DFT results

* CoPd in R-3m, -1% uniaxial strain along [0001]: PBE electronic DOS in a window of about ±0.2 eV centered on the Fermi energy 1.065 states/eV per atom, ⟨vF⟩ 3.618 10⁵ m/s, near-EF spin polarization -74.50 %, maximum atom-resolved spin moment 1.962 μB; vs experiment: unstrained Co0.5Pd0.5 (alloy, Fm-3m): ordered moment 1.97 μB (for Co, magnetic diffuse neutron scattering)
* C2GeSi in C2/m: PBE electronic DOS in a window of about ±0.2 eV centered on the Fermi energy 0.243 states/eV per atom